Formula; Space group; Functional; Remark; Result; expt.
α-barium pentafluoroaluminate; -; GW (G0W0@r2SCAN); -; "calculated smallest direct band-gap energy E_g,dir 12.50 eV; QP renormalization factor Z_VBM 0.82; QP weight at the CBM 0.89; calculated band gap with SOC 12.50 eV; calculated smallest direct gap including spin–orbit coupling (SOC) 12.50 eV"; -
Ba2(OH)2BrCl; P3m1; DFT-HSE06; -; "calculated smallest direct band-gap energy E_g,dir 5.88 eV; calculated band gap with SOC 5.80 eV"; -
triclinic P15H; P-1; DFT-HSE06; -; "calculated smallest direct band-gap energy E_g,dir 2.38 eV; calculated band gap with SOC 2.12 eV"; -
Na3Ta3WN8; R-3m; DFT-HSE06; -; "calculated smallest direct band-gap energy E_g,dir 1.91 eV; calculated band gap with SOC 1.80 eV; calculated smallest direct gap including spin–orbit coupling (SOC) 1.80 eV"; -
orthorhombic EuHgGeSe4; Ama2; DFT-HSE06; -; calculated smallest direct band-gap energy E_g,dir 1.52 eV; band gap = 1.97 eV (orthorhombic)
orthorhombic Dy4O4Se3; Amm2; DFT-HSE06; 4f levels left out; calculated smallest direct band-gap energy E_g,dir 2.00 eV; Dy4O4Se3 (Cmcm): band gap = 1.32 eV (powder, diffuse reflectance)
tetragonal Ba3TiTa4O15; P4/mbm; DFT-r2SCAN; -; "calculated smallest direct band-gap energy E_g,dir 2.80 eV; calculated band gap with SOC 2.55 eV"; -
monoclinic C4H16Cl4CuN2O2; C2/c; DFT-HSE06; -; calculated smallest direct band-gap energy E_g,dir 3.15 eV; -
monoclinic LiTiCl4; P2/m; DFT-HSE06; -; calculated smallest direct band-gap energy E_g,dir 2.94 eV; -
RbCuCl3; P63/mmc; DFT-HSE06; -; calculated smallest direct band-gap energy E_g,dir 1.96 eV; -
CaAl2GeO6; R-3; DFT-HSE06; -; "calculated smallest direct band-gap energy E_g,dir 6.71 eV; calculated band gap with SOC 6.61 eV"; -
tetragonal MgMnGaO4; P4_122; r2SCAN+U; -; calculated smallest direct band-gap energy E_g,dir 1.74 eV; -
monoclinic NH5FeP3O10; C2/c; r2SCAN+U; -; calculated smallest direct band-gap energy E_g,dir 3.04 eV; -
rhombohedral Rb3K2AuSb2; R-3m; DFT-HSE06; -; "calculated smallest direct band-gap energy E_g,dir 1.85 eV; calculated band gap with SOC 1.39 eV; calculated smallest direct gap including spin–orbit coupling (SOC) 1.69 eV"; -
orthorhombic Ag3NbCl8; C222; DFT-HSE06; -; "calculated smallest direct band-gap energy E_g,dir 1.95 eV; calculated band gap with SOC 1.92 eV"; -
monoclinic Rb2Ag2PuS4; C2/m; r2SCAN+rVV10; -; "calculated smallest direct band-gap energy E_g,dir 0.74 eV; calculated band gap with SOC 0.40 eV"; -
monoclinic ordered CdSnSb1.5P0.5; C2; r2SCAN+rVV10; -; "calculated smallest direct band-gap energy E_g,dir 0.08 eV; calculated band gap with SOC 0.00 eV"; -
monoclinic InIrBr6; C2; DFT-HSE06; -; "calculated smallest direct band-gap energy E_g,dir 3.22 eV; calculated band gap with SOC 3.10 eV; calculated smallest direct gap including spin–orbit coupling (SOC) 3.12 eV"; -
C6H13ClN2; Cmc21; DFT-HSE06; -; "calculated smallest direct band-gap energy E_g,dir 6.25 eV; calculated band gap with SOC 6.25 eV"; -
triclinic TlPuGeO5; P-1; DFT-HSE06; -; calculated smallest direct band-gap energy E_g,dir 1.98 eV; -
monoclinic lead thiocyanate; C2/c; DFT-HSE06; -; "calculated smallest direct band-gap energy E_g,dir 3.53 eV; calculated band gap with SOC 2.96 eV; calculated smallest direct gap including spin–orbit coupling (SOC) 3.06 eV"; -
NaPbVO5; C2/c; DFT-HSE06; -; "calculated smallest direct band-gap energy E_g,dir 2.85 eV; calculated band gap with SOC 2.86 eV; calculated smallest direct gap including spin–orbit coupling (SOC) 2.86 eV"; -
monoclinic C15H16N2O5; P2_1; DFT-HSE06; -; "calculated smallest direct band-gap energy E_g,dir 3.64 eV; calculated band gap with SOC 3.64 eV"; -
ZnAu2SiTe4; I-42m; DFT-HSE06; -; "calculated smallest direct band-gap energy E_g,dir 0.25 eV; calculated band gap with SOC 0.00 eV"; -
SrCu2Se2; Pnma; DFT-HSE06; -; "calculated smallest direct band-gap energy E_g,dir 1.51 eV; calculated band gap with SOC 1.50 eV"; -
monoclinic InSiS3; C2/m; DFT-HSE06; -; "calculated smallest direct band-gap energy E_g,dir 2.57 eV; calculated band gap with SOC 2.29 eV"; -
rhombohedral CaBi2Se4; R-3m; DFT-HSE06; -; "calculated smallest direct band-gap energy E_g,dir 1.31 eV; calculated band gap with SOC 0.56 eV; calculated smallest direct gap including spin–orbit coupling (SOC) 0.56 eV"; -
monoclinic Na6Ca3U2O12; C2; DFT-r2SCAN; -; "calculated smallest direct band-gap energy E_g,dir 2.15 eV; calculated band gap with SOC 1.93 eV"; -
In5P3S3; Pmm2; DFT-HSE06; -; "calculated smallest direct band-gap energy E_g,dir 1.73 eV; calculated band gap with SOC 1.73 eV"; -
monoclinic C9H7NO4; P2_1; r2SCAN+rVV10; -; calculated smallest direct band-gap energy E_g,dir 2.54 eV; -
RbHg2ScF8; P-1; DFT-r2SCAN; -; "calculated smallest direct band-gap energy E_g,dir 3.31 eV; calculated band gap with SOC 2.95 eV"; -
rhombohedral SrB2S4; R-3; DFT-HSE06; -; "calculated smallest direct band-gap energy E_g,dir 3.94 eV; calculated band gap with SOC 3.94 eV"; -